First-principles data

1. ZrInSe (P4/nmm, No. 129): SevenNet-0 (machine-learned potential) ΔH_f -0.77 eV/atom
2. TiTaO4 (I41md): r²SCAN highest spin magnetic moment among all atomic sites 0.685 μ_B
3. ordered Cd₀.₄Zn₀.₆S₀.₆Te₀.₄ (Cm, No. 8): PBEsol ΔH_f -0.56 eV/atom
4. CaMgBiCl (R-3m, No. 166): LAK (remark: doubtful: it includes the strain energy of another functional's geometry) ΔH_f -1.30 eV/atom
5. Al₅N₂P₂As (R3m, No. 160): LDA (remark: doubtful: it includes the strain energy of another functional's geometry) ΔH_f -0.66 eV/atom
6. Al₄BAs₃Sb₂ (Cm, No. 8): PBEsol (remark: doubtful) static k value 12.7
7. trigonal BaSi2 (P-3m1), -1.5% biaxial strain in the (11-20) plane: LDA (remark: doubtful) average v_F 5.801 10⁵ m/s, ρ × λ (directional average) 22.59 10⁻¹⁶ Ω m²
8. AuBiTe₂ (R-3m, No. 166): PBEsol B_0 70 GPa
9. Y₃ScO (Pm-3m, No. 221): LDA volume 21.3 A^3/atom
10. 4H-Ge (P63/mmc): r²SCAN (remark: without LO-TO splitting) maximum zone-center phonon frequency (no LO-TO splitting) 297 cm^-1 [measured: Ge (diamond, Fd-3m): highest zone-centre phonon = 300.7 cm⁻¹ (single crystal, 298 K, Raman scattering)]
11. K₃TaO₈ (I-42m, No. 121), on the lattice of Rb3TaO8: PBEsol computed smallest valence-to-conduction band gap at the same k-point 3.198 eV
12. ordered Ge₀.₅Si₀.₅C (P-6m2, No. 187), +1% uniaxial strain along [11-20], other dimensions held: rev-vdW-DF2 (remark: without LO-TO splitting) maximum zone-center phonon frequency (no LO-TO splitting) 897 cm^-1
13. MnZrF6 (R-3): BLYP total magnetic moment per atom 0.62 μB/atom
14. TiMo₅Ge₂ (P-4m2, No. 115): MS-B86bl average DOS within approximately ±0.2 eV of the Fermi level 0.461 states/eV per atom
15. Tl₂PtF₆ (Fm-3m, No. 225): HSE06 volumetric mass density 7.002 g/cm3, mean NN distance 2.203 Å, a-axis lattice constant 8.798 Å, average distance from the Tl site to its 12 nearest neighbors 3.121 Å
16. AlSiP (R3m, No. 160), +2.25% biaxial strain in the (11-20) plane: r²SCAN volume 21.2 A^3/atom
17. chalcopyrite AgGaS₂ (I-42d, No. 122), +1.5% biaxial strain in the (110) plane: PET-OMat-S (machine-learned potential) volume 22.5 A^3/atom [measured: unstrained AgGaS2 (I-42d): volume = 21.30 Å³/atom (diffraction)]
18. YTiAl₄ (F-43m, No. 216), on the lattice of YScAl4: r²SCAN average DOS within approximately ±0.2 eV of the Fermi level 0.476 states/eV per atom, intraband plasma frequency ω_p (isotropic average) 2.572 eV, ρ × λ (directional average) 26.57 10⁻¹⁶ Ω m²
19. ordered Cs₀.₅Na₀.₅I (P4/nmm, No. 129): HSE06 ΔH_f -1.58 eV/atom
20. A15 V₃As (Pm-3n, No. 223): HSE06 ΔH_f -0.63 eV/atom
21. Pt₅Rh (P4/mmm, No. 123): MS1 average DOS within approximately ±0.2 eV of the Fermi level 1.603 states/eV per atom
22. MgO (P6₃/m, No. 176): PET-OMAD-S (machine-learned potential) elastic stiffness constant C44 34.82 GPa, isotropic Poisson ratio (VRH) 0.344, speed of sound (longitudinal, polycrystalline) 7.662 km s⁻¹, aggregate shear-wave velocity V_S 3.740 km s⁻¹, Debye temperature (elastic) 514.5 K [measured: MgO (Fm-3m): Debye temperature = 945 K (300 K, from elastic constants); MgO (periclase, Fm-3m): longitudinal speed of sound = 9.68 km/s (298 K, isotropic average from elastic moduli); MgO (rock salt, Fm-3m): Poisson's ratio = 0.185 (300 K, Hill average of single-crystal constants, ultrasonic pulse), transverse speed of sound = 6.05 km/s (polycrystal)]
23. KNaTe (P-62m, No. 189): BEEF-vdW volume 35.4 A^3/atom [measured: KNaTe (Pnma): volume = 33.78 Å³/atom (diffraction)]
24. In₂Al₂N₃Sb (Cm, No. 8): r²SCAN average DOS within approximately ±0.2 eV of the Fermi level 0.180 states/eV per atom
25. Ba₂MgInZn₂Ga₄ (C222, No. 21), -0.5% biaxial strain in the (001) plane: CHGNet 0.3.0 (machine-learned potential) elastic strain energy 0.125 meV atom⁻¹, half-trace of the in-plane stress tensor (compression negative) -0.137 GPa
26. GaSb₃SeTe₅ (Pm, No. 6): SCAN+rVV10 (remark: doubtful: it includes the strain energy of another functional's geometry) ΔH_f -0.13 eV/atom
27. wurtzite MgSe, -2.4% biaxial strain in the (10-10) plane: GW (G0W0@r²SCAN) computed electronic band gap 4.50 eV [measured: unstrained MgSe (zinc blende, F-43m): band gap = 4.05 eV (300 K)]
28. YAuAgAl (F-43m, No. 216), on the lattice of YAuAgIn: optB86b-vdW average DOS within approximately ±0.2 eV of the Fermi level 0.425 states/eV per atom, average v_F 6.798 10⁵ m/s
29. BeCd₃S₂Se₂ (R3m, No. 160): PBEsol (remark: doubtful) static k value 10.2
30. RhCuTe₄ (P2/m, No. 10), +1.6% uniaxial strain along [100]: HSE06 average DOS within approximately ±0.2 eV of the Fermi level 0.213 states/eV per atom
31. AlBAs₂ (P-4m2, No. 115), +1% biaxial strain in the (001) plane: PBEsol volume 18.3 A^3/atom
32. MgMnNi₄Au₂N₂ (I4/mmm, No. 139): r²SCAN+rVV10 (remark: not the ground state) ΔH_f -0.31 eV/atom